[r2SCAN meta-GGA] ordered In₀.₅Al₁.₅NSb (space group Cmm2, No. 35): computed band gap = 0.00 eV
[GGA-PBEsol] ordered PbS₀.₇₅Te₀.₂₅ (space group C2/m, No. 12), +1.5% uniaxial strain along [100], other dimensions held: computed band gap = 0.33 eV
[DFT-LDA] PdS₂ (space group Pnnm, No. 58), +1.2% biaxial strain in the (100) plane: computed band gap = 0.00 eV; vs measured: unstrained PdS2 (Pbca): band gap = 0.8 eV (powder, upper end of quoted experimental range 0.7-0.8 eV)
[AM05] Mo₃Co₂NiSi₃ (space group P3m1, No. 156), +2% uniaxial strain along [1-100]: computed band gap = 0.00 eV
[M08-HX] Cu₂ZnGeS₄ (space group Fmm2, No. 42): computed band gap = 4.76 eV; vs measured: Cu2ZnGeS4 (orthorhombic, Pmn21): band gap = 2.1 eV
[GGA-PBEsol] HfGeSi₂O₈ (space group P3, No. 143), +1.6% biaxial strain in the (0001) plane, other dimensions held: computed band gap = 4.49 eV
[HSE06 hybrid DFT] Y3InS6 (space group Cmc21), -2.25% uniaxial strain along [100], other dimensions held: computed band gap = 2.90 eV
[rev-vdW-DF2] C20H16Br4InS8Se8 (space group P-1), at 1 GPa: computed band gap = 0.00 eV
[GGA-PBEsol] PbSnMgTe₃ (space group Imm2, No. 44): computed band gap = 0.00 eV
[GGA-PBEsol] AlYAg2 (space group Fm-3m): computed band gap = 0.00 eV
[HSE06 hybrid DFT] In₂GaBNP₃ (space group P1, No. 1), -2% biaxial strain in the (010) plane: computed band gap = 0.72 eV
[HISS+SOC] Zr3Ti3Sn2Si (space group P-62m): computed band gap = 0.00 eV
[GGA-PBEsol] ordered Mg₀.₂Cd₀.₄Hg₀.₄Se (space group I4̄m2, No. 119), +1.6% biaxial strain in the (001) plane, other dimensions held (remark: doubtful: the gap is so narrow that the bands may be crossed or inverted): computed band gap = 0.05 eV
[HSE06 hybrid DFT] In₇N₃Sb₂As₂ (space group P1, No. 1), at 2 GPa: computed band gap = 0.00 eV
[HSE06 hybrid DFT] ordered Rb₀.₂₅Li₀.₇₅GaH (space group Pm, No. 6): computed band gap = 0.65 eV
[B3LYP] BaSnF6 (space group Fm-3m), +1.6% biaxial strain in the (111) plane: computed band gap = 8.25 eV